Calculated properties

r2SCAN+rVV10 gives Sb2S3 (space group P21/m) a volume of 25.2 Å³ per atom. Experimentally, Sb2S3 (Pnma) has a volume of 24.22 Å³/atom (128 K, diffraction).

DFT (PBEsol) predicts that Ag4Pt5 (space group I4/mmm) has a volume of 15.6 Å³ per atom.

PET-OMAD-S (machine-learned potential) gives PdAg3Pt8Ge4 (space group Cm) a volume of 15.4 Å³ per atom.

MACE-MPA-0 (machine-learned potential) gives Heusler SnCuNi2 a volume of 13.3 Å³ per atom. In experiments on SnCuNi2 (Fm-3m), the volume is 13.05 Å³/atom (diffraction).

DFT (r2SCAN) gives RuNi3W (space group Cm) a volume of 12.2 Å³ per atom.

DFT (PBEsol) gives Ga2Y2Se (space group R-3m) a volume of 21.4 Å³ per atom.

r2SCAN+rVV10 predicts that BiSn5In2Ni4 (space group P-42m) has a volume of 20.1 Å³ per atom.

DFT (PBEsol) predicts that WV2B6 (space group P6/mmm) has a volume of 8.1 Å³ per atom.

DFT (r2SCAN) gives B2 TcV a volume of 13.6 Å³ per atom. When it is measured, the volume is 13.84 Å³/atom (diffraction).

PET-MAD-S 1.6 (machine-learned potential) predicts that GaZn2Hf5 (space group I4/mmm) has a volume of 18.7 Å³ per atom.

DFT (r2SCAN) predicts that Al3NiRhPt (space group I4/mmm) has a volume of 13.1 Å³ per atom.

EAM (force field) predicts that Ni3PtPdCo3 (space group Fmmm) has a volume of 11.9 Å³ per atom.

DFT (PBEsol) gives Rh3Ta2 (space group Fdd2) a volume of 15.2 Å³ per atom.

DFT (PBEsol) gives ilmenite-type VCuO3 (space group R-3) a volume of 9.7 Å³ per atom.

DFT (PBEsol) gives Pt5MoV4 (space group P4/mmm) a volume of 14.0 Å³ per atom.

DFT (r2SCAN) predicts that Al2GaIn2As5 (space group C2/m) has a volume of 20.3 Å³ per atom.

DFT (r2SCAN) predicts that AgInSn3 (space group C2/m) has a volume of 26.3 Å³ per atom.

MACE-MPA-0 (machine-learned potential) predicts that CuUC2 (space group P4/nmm) has a volume of 11.6 Å³ per atom.

DFT (r2SCAN) gives GeP2 (space group Pa-3) a volume of 17.7 Å³ per atom.

PET-OMat-S (machine-learned potential) predicts that SnPd2U2 (space group P4/mbm) has a volume of 22.3 Å³ per atom.

r2SCAN+SOC predicts that WTa (space group Fd-3m) has a volume of 16.8 Å³ per atom.

DFT (PBEsol) gives Sb2InSe4Cl (space group P-1) (remark: doubtful) a volume of 25.5 Å³ per atom.

MACE-MPA-0 (machine-learned potential) gives Ti2Ta2Zn (space group Fmmm) a volume of 17.1 Å³ per atom.

r2SCAN+D3(BJ)-ATM predicts that zinc-blende MgSe (space group F-43m) has a volume of 26.0 Å³ per atom.

DFT (r2SCAN) gives PtRh3 (space group I4/mmm) a volume of 14.1 Å³ per atom.

HSE06+D3(BJ) gives LaIBr (space group P21/m) a volume of 34.3 Å³ per atom.

DFT (r2SCAN) predicts that Pt2YGe (space group P63/mmc) has a volume of 18.6 Å³ per atom.

EAM (force field) gives PtMoTi3 (space group Cmcm) a volume of 16.8 Å³ per atom.

PET-OMAD-S (machine-learned potential) gives Zn2Rh3Lu3Mg (space group Amm2) a volume of 18.0 Å³ per atom.

DFT (PBEsol) predicts that CoSb2O6 (space group P-31m) (remark: not the ground state) has a volume of 11.5 Å³ per atom. Experiment gives CoSb2O6 (P42/mnm) a volume of 11.14 Å³/atom (diffraction).

DFT (r2SCAN) predicts that CuRh3Fe2 (space group P-3m1) has a volume of 13.2 Å³ per atom.

SevenNet-0 (machine-learned potential) predicts that Fe5B2 (space group Cmmm) has a volume of 9.8 Å³ per atom.